DFT results

Cu3AsSe4 (Pmm2, no. 25)
functional: PBEsol+D3(BJ)
remark: doubtful: it includes the strain energy of another functional's geometry
ΔE relative to the I-42m configuration: 50.98 meV per atom

Bi2Se2Te (R3m, no. 160)
functional: evGW0@r2SCAN
computed bandgap: 0.73 eV
measured: Bi2Se2Te (alloy, R-3m): band gap 0.25 eV (ARPES at 10-80 K)

Sn2Pb2AsSb3 (C2/m, no. 12)
functional: vdW-DF2
enthalpy of formation: 0.07 eV/atom

Cu2ZnSi2 (C2/m), on the lattice of Ag2ZnSi2
functional: r²SCAN
D(E) averaged from about 0.2 eV below to about 0.2 eV above EF: 0.406 states/eV per atom

Sn4Cu3Au (P-3m1, no. 164), uniaxially strained by -0.5% along [11-20]
functional: GGA-PBEsol
D(E) averaged from about 0.2 eV below to about 0.2 eV above EF: 0.324 states/eV per atom
E(ε) − E(0): 0.078 meV per atom
tension-positive uniaxial stress: -0.291 GPa

HfPt2Se3Te3 (P3m1)
functional: rVV10
C33: 41.46 GPa
C44: 20.30 GPa
isotropic Poisson ratio (VRH): 0.256

AlTi5 (Cmmm, no. 65), -1.6% (001) biaxial strain
functional: r²SCAN
a-axis length: 4.003 Å
b-axis length: 12.07 Å
c: 4.128 Å
calculated density: 4.434 g cm⁻³
mean nearest-neighbour distance: 2.829 Å
shortest Ti–neighbor distance in the first coordination shell: 2.823 Å

HfCo2NiO6 (R3, no. 146), +1.6% (0001) biaxial strain
functional: MACE-MPA-0 (machine-learned potential)
volume: 10.7 Å^3/atom